Q: What does rVV10 give for Ge2V2Te5 (space group P-3m1) (-1.5% biaxial strain in the (0001) plane, other dimensions held)?
A: The density of electronic states g(E) within roughly 0.2 eV on either side of the Fermi level is 0.850 states/eV per atom, the spin polarisation near the Fermi level is 95.14 %, the maximum local spin moment is 2.001 μ_B, the strain energy per atom is 3.951 meV per atom and the average in-plane stress (tensile positive) is -1.498 GPa.

Task: estimate the RPBE+SOC result for PtFe (space group No. 221) (on the lattice of CoFe).
Answer: density of electronic states g(E) within roughly 0.2 eV on either side of the Fermi level 1.288 states/eV per atom, average vF 3.246 10⁵ m/s and maximum local spin moment 2.479 μ_B
Experiment gives PtFe (P4/mmm) an ordered moment of 2.8 μB (for Fe, by neutron diffraction, on a bulk sample).

Q: What does PBE give for ZrTi2VSi4 (space group Pmmm) (at 10 GPa)?
A: The density of electronic states g(E) within roughly 0.2 eV on either side of the Fermi level is 0.555 states/eV per atom.

Q: What does MS2 give for W2NbCN2 (space group No. 6)?
A: The density of electronic states g(E) within roughly 0.2 eV on either side of the Fermi level is 0.341 states/eV per atom.

Task: estimate the PBE result for a 2D sheet of Pb3GeSSe7.
Answer: density of electronic states g(E) within roughly 0.2 eV on either side of the Fermi level 0.300 states/eV per atom

Q: What does revPBE give for K2PbCuI6 (space group Fm-3m) (remark: doubtful)?
A: The density of electronic states g(E) within roughly 0.2 eV on either side of the Fermi level is 0.479 states/eV per atom.

Task: estimate the LDA result for TiIrO4 (space group I-4m2) (+2% uniaxial strain along [110]).
Answer: density of electronic states g(E) within roughly 0.2 eV on either side of the Fermi level 0.639 states/eV per atom

Q: What does PBE give for ZrTiSi2 (space group No. 31)?
A: The density of electronic states g(E) within roughly 0.2 eV on either side of the Fermi level is 0.300 states/eV per atom.

Q: What does revPBE give for L12 Pt3In (space group Pm-3m)?
A: The density of electronic states g(E) within roughly 0.2 eV on either side of the Fermi level is 0.767 states/eV per atom and the average vF is 3.899 10⁵ m/s.

Task: estimate the PBEsol result for NbWO5 (space group No. 38) (on the lattice of IrWO5).
Answer: density of electronic states g(E) within roughly 0.2 eV on either side of the Fermi level 0.340 states/eV per atom

Q: What does vdW-DF-C09 give for CaF2-type NiSi2?
A: The density of electronic states g(E) within roughly 0.2 eV on either side of the Fermi level is 0.291 states/eV per atom and the average vF is 6.923 10⁵ m/s.

Q: What does r2SCAN+D4 give for fluorite-type AuIn2?
A: The density of electronic states g(E) within roughly 0.2 eV on either side of the Fermi level is 0.327 states/eV per atom, the average vF is 12.09 10⁵ m/s, the isotropic shear modulus μ (Hill approximation) is 23.42 GPa, the Hill Young's modulus EH is 63.52 GPa, the stiffness matrix element C11 is 98.64 GPa and the stiffness matrix element C12 is 61.03 GPa.

Q: What does r²SCAN give for hcp Hf (space group No. 194)?
A: The density of electronic states g(E) within roughly 0.2 eV on either side of the Fermi level is 0.668 states/eV per atom and the average vF is 4.602 10⁵ m/s.

Task: estimate the WC result for FeCoNi (space group No. 156).
Answer: density of electronic states g(E) within roughly 0.2 eV on either side of the Fermi level 1.302 states/eV per atom, average vF 2.412 10⁵ m/s, spin polarisation near the Fermi level -55.36 % and maximum local spin moment 2.278 μ_B

Q: What does PBEsol give for Ru3Co (space group No. 44) (-1.5% uniaxial strain along [010])?
A: The density of electronic states g(E) within roughly 0.2 eV on either side of the Fermi level is 1.007 states/eV per atom, the average vF is 4.010 10⁵ m/s, the spin polarisation near the Fermi level is 4.27 %, the maximum local spin moment is 0.695 μ_B, the strain energy per atom is 4.865 meV per atom and the uniaxial stress (+ tensile, − compressive) is -8.165 GPa.

Task: estimate the r²SCAN result for K2VCS (space group P-6m2).
Answer: density of electronic states g(E) within roughly 0.2 eV on either side of the Fermi level 0.619 states/eV per atom, spin polarisation near the Fermi level 55.83 % and maximum local spin moment 1.570 μ_B

Task: estimate the PBE result for LaRh2As2 (space group P4/nmm).
Answer: density of electronic states g(E) within roughly 0.2 eV on either side of the Fermi level 0.697 states/eV per atom

Task: estimate the RPBE result for VWC (space group No. 31) (-1.6% uniaxial strain along [100]).
Answer: density of electronic states g(E) within roughly 0.2 eV on either side of the Fermi level 0.540 states/eV per atom

Q: What does PW91 give for TiNiGe2Si2 (space group No. 5)?
A: The density of electronic states g(E) within roughly 0.2 eV on either side of the Fermi level is 0.528 states/eV per atom.

Q: What does r²SCAN give for B27 FeB (+1% biaxial strain in the (001) plane)?
A: The density of electronic states g(E) within roughly 0.2 eV on either side of the Fermi level is 0.570 states/eV per atom, the spin polarisation near the Fermi level is -44.20 % and the maximum local spin moment is 2.110 μ_B.
When unstrained FeB (Pnma) is measured, the ordered moment is 1.1 μB (for Fe, 4 K, magnetisation).

Task: estimate the PBEsol result for Ti5Te4 (space group No. 87) (at 8 GPa).
Answer: density of electronic states g(E) within roughly 0.2 eV on either side of the Fermi level 0.671 states/eV per atom

Q: What does PBEsol give for YCu (space group Pm-3m) (at 1 GPa)?
A: The density of electronic states g(E) within roughly 0.2 eV on either side of the Fermi level is 0.579 states/eV per atom, the average vF is 5.875 10⁵ m/s, the isotropically averaged Drude plasma energy is 5.271 eV and the orientation-averaged ρλ product is 11.01 10⁻¹⁶ Ω m².

Q: What does WC give for Sn3Zn3As4 (space group P-42m) (at 2 GPa) (remark: doubtful)?
A: The density of electronic states g(E) within roughly 0.2 eV on either side of the Fermi level is 0.265 states/eV per atom.

Task: estimate the PBEsol result for ZrAg5Sn2 (space group No. 25) (+2% biaxial strain in the (100) plane, other dimensions held).
Answer: density of electronic states g(E) within roughly 0.2 eV on either side of the Fermi level 0.456 states/eV per atom, strain energy per atom 10.01 meV per atom and average in-plane stress (tensile positive) 4.014 GPa

Task: estimate the rSCAN result for CSi7 (space group No. 215).
Answer: density of electronic states g(E) within roughly 0.2 eV on either side of the Fermi level 0.027 states/eV per atom

Task: estimate the PW91 result for CuTiO2 (space group No. 166).
Answer: density of electronic states g(E) within roughly 0.2 eV on either side of the Fermi level 0.570 states/eV per atom and average vF 2.971 10⁵ m/s

Q: What does WC give for AuIn (space group No. 221)?
A: The density of electronic states g(E) within roughly 0.2 eV on either side of the Fermi level is 0.439 states/eV per atom.

Task: estimate the r²SCAN result for CdTiCo6C2 (space group No. 123) (remark: doubtful).
Answer: density of electronic states g(E) within roughly 0.2 eV on either side of the Fermi level 0.514 states/eV per atom

Q: What does PBEsol give for InLiSe (space group P4/mmm)?
A: The density of electronic states g(E) within roughly 0.2 eV on either side of the Fermi level is 0.365 states/eV per atom.

Q: What does PBEsol give for TiSi (space group No. 65)?
A: The density of electronic states g(E) within roughly 0.2 eV on either side of the Fermi level is 0.539 states/eV per atom.

Task: estimate the PBEsol result for Fe3CoNi (space group No. 42) (remark: doubtful).
Answer: density of electronic states g(E) within roughly 0.2 eV on either side of the Fermi level 0.888 states/eV per atom

Task: estimate the r2SCAN+rVV10 result for Ti3SSe5 (space group No. 156).
Answer: density of electronic states g(E) within roughly 0.2 eV on either side of the Fermi level 0.232 states/eV per atom